Simulation summary

Q: What does LDA give for Si substituting for P in a sheet of Fe2PCl (11.1% Si) (remark: doubtful)?
A: The work function φ is 5.50 eV.

Task: estimate the PBEsol result for a (100)-oriented TiNiGe2 surface (space group Pmn21, orthorhombic) (5.8 Å film).
Answer: work function φ 4.52 eV

Q: What does PBE+D3(BJ) give for a nanosheet of MoTe2 (molybdenum(IV) telluride) (space group P21/m, monoclinic) (2 layers)?
A: The work function φ is 4.44 eV.
Experimentally, MoTe2 (1T' (monoclinic), P21/m) has a work function of 4.5 eV (film, UPS).

Q: What does PBE give for the (100) surface of CaMn5S6 (space group C2/m) (5.5 Å film) (remark: not the ground state)?
A: The work function φ is 4.50 eV.

Q: What does r2SCAN give for a (100)-oriented Nb2W3Mo2 surface (space group C2/m, monoclinic) (14.8 Å film)?
A: The work function φ is 3.84 eV.

Task: estimate the LDA result for a (001) film of RhCo (about 8 Å thick ({10-11} on the underlying hexagonal axes), with Pt for the outermost Co).
Answer: work function φ 5.48 eV

Task: estimate the r2SCAN result for a (001)-oriented film of TiSi2 (titanium disilicide) (about 7 Å thick).
Answer: work function φ 4.50 eV

Q: What does PBE give for a (11-20)-oriented CdNiO2 surface (space group P3m1, trigonal) (4.9 Å film)?
A: The work function φ is 4.12 eV.

Q: What does r²SCAN+SOC give for a (110)-oriented HfPdBi surface (space group I4mm, tetragonal) (9.6 Å film)?
A: The work function φ is 3.97 eV.

Q: What does PBEsol give for the (001) surface of MnP-type PdSi (space group Pnma) (9.1 Å film)?
A: The work function φ is 4.75 eV.

Task: estimate the PBE result for a (001)-oriented bcc elemental iron surface (space group Im-3m, cubic) (4.2 Å film).
Answer: work function φ 3.33 eV
Measurements on it find a work function of 4.67 eV ((001) face).

Task: estimate the PBE result for a (010)-oriented orthorhombic tungsten diphosphide surface (5.6 Å film).
Answer: work function φ 5.01 eV

Q: What does r2SCAN give for a (001)-oriented rock-salt zirconium(IV) carbide surface (14.0 Å film)?
A: The work function φ is 4.06 eV.
As measured, ZrC (Fm-3m) has a work function of 3.8 eV.

Q: What does PBEsol give for the (100) surface of AgInSe2 (space group P4/nmm) (3.9 Å film)?
A: The work function φ is 4.35 eV.

Q: What does PBEsol give for a (11-20)-oriented AgInSn surface (space group P3m1, trigonal) (5.2 Å film)?
A: The work function φ is 4.24 eV.

Task: estimate the r2SCAN result for a (100)-oriented CuBiOTe surface (space group P4/nmm, tetragonal) (6.0 Å film).
Answer: work function φ 3.64 eV

Q: What does r2SCAN give for a tin-for-antimony substitution (SnSb) in a sheet of ScSbSeTe2 (1 in 7) (remark: doubtful)?
A: The work function φ is 5.27 eV.

Q: What does BLYP give for a (001)-oriented Cu2NiSn surface (space group Cmcm, orthorhombic) (4.3 Å film)?
A: The work function φ is 4.02 eV.

Task: estimate the PBEsol result for the (10-10) surface of hcp La (space group P63/mmc) (15.9 Å film) (remark: doubtful: the k-mesh, or the interpolation on it, may be too coarse).
Answer: work function φ 3.03 eV
In the lab, La (phase not stated) shows a work function of 3.3 eV (thermionic).

Q: What does PBE give for a (110)-oriented LiRhAl2 surface (space group Fm-3m, cubic) (6.4 Å film)?
A: The work function φ is 4.18 eV.

Q: What does r2SCAN give for a (100)-oriented NiPdSi2 surface (space group P21, monoclinic) (9.0 Å film)?
A: The work function φ is 4.99 eV.

Q: What does revPBE give for a (110)-oriented TiCo2Mn surface (space group Fm-3m, cubic) (4.0 Å film) (remark: doubtful)?
A: The work function φ is 3.74 eV.

Q: What does rSCAN give for the (110) surface of Li2AgAl (space group F-43m) (11.0 Å film)?
A: The work function φ is 3.93 eV.

Task: estimate the PBEsol result for a (001)-oriented W2MoSiGe5 surface (space group C2, monoclinic) (6.7 Å film).
Answer: work function φ 4.50 eV

Q: What does PBEsol give for a (110)-oriented VTiTaC3 surface (space group I4mm, tetragonal) (6.5 Å film)?
A: The work function φ is 3.79 eV.

Task: estimate the LDA result for a (001)-oriented film of PtAs2 (platinum diarsenide) (about 11 Å thick).
Answer: work function φ 4.90 eV

Q: What does PBE give for a (100)-oriented KIn2Ga2 surface (space group I4/mmm, tetragonal) (11.5 Å film)?
A: The work function φ is 3.53 eV.

Q: What does PBE+D3(BJ) give for a (010)-oriented surface of lautite (CuAsS) (7.5 Å film)?
A: The work function φ is 5.03 eV.

Task: estimate the PBEsol result for a (010)-oriented Fe3CoNi2 surface (space group C2/m, monoclinic) (5.4 Å film).
Answer: work function φ 4.51 eV

Q: What does LDA give for a (001)-oriented surface of TiN (titanium(III) nitride) (10.5 Å film)?
A: The work function φ is 3.34 eV.
Measurements on TiN (Fm-3m) find a work function of 3.74 eV (approximate value).

Q: What does PBEsol give for a bismuth-for-tin substitution (BiSn) in a sheet of PtZrSnSe6 (1 in 4)?
A: The work function φ is 5.77 eV.

Q: What does PBE give for a (010)-oriented W2Mo surface (space group Fmmm, orthorhombic) (6.8 Å film)?
A: The work function φ is 4.80 eV.